Sr2CaWO6 (Imm2) was studied in DFT-r2SCAN, where its net magnetization equals 0.00 μB per atom.
orthorhombic gadolinium silver germanide GdAg4Ge2 (No. 65) was studied in DFT-r2SCAN, where its density ρ equals 9.10 g/cm^3, its formation energy with respect to competing phases equals 36 meV per atom, its cohesive energy equals 3.58 eV atom⁻¹ and its electronic DOS g(EF) equals 0.31 per eV per atom.
Within DFT-HSE06, tetragonal potassium palladium fluoride KPdF3 (No. 140) is found to have a computed Eg^dir of 3.84 eV, a density ρ of 4.33 g/cm^3 and a formation energy with respect to competing phases of -2 meV per atom. As measured, KPdF3 (orthorhombic, GdFeO3 type, Pnma) has a density of 4.4 g/cm³ (calculated from X-ray cell).
Within DFT-PBE, rhombohedral intermetallic YCo3 (No. 166) is found to have a maximum magnetic moment on an individual atom of 1.53 μ_B, a μ0M of 0.71 T, a magnitude of the spin polarization at the Fermi level of 67 % and an E(lowest non-FM order) − E(FM) of 42 meV per magnetic atom. Measurements on it find an ordered moment of 0.4 μB (single crystal, for Co, polarised neutron diffraction) and a saturation moment per atom of 0.38 μB (crystalline, average Co moment).
Within DFT-r2SCAN, rhombohedral thulium scandium sulfide Tm3ScS6 (No. 146) is found to have a formation energy with respect to competing phases of 19 meV per atom.
Mg4SiP4 (P-43m) was studied in DFT-r2SCAN, where its enthalpy of formation equals -0.35 eV atom⁻¹.
trigonal calcium yttrium hydride Ca2YH7 (No. 164) was studied in r2SCANh, where its volume equals 11.8 Å³/atom.
rhombohedral Cl7GeLu (No. 148) was studied in HSEsol, where its computed band-gap energy equals 6.04 eV.
hexagonal intermetallic Ru3Pd (No. 194) was studied in DFT-r2SCAN, where its bulk modulus K equals 284 GPa.
Within DFT-r2SCAN, CuTaS2 (R3m) is found to have a volume of 16.2 Å³/atom.
orthorhombic calcium indium iodide CaInI3 (No. 63) was studied in r2SCAN+rVV10, where its computed band-gap energy equals 3.09 eV.
Within r2SCAN+D4, GeH4 (C2221) is found to have a net magnetization of 0.00 μB per atom.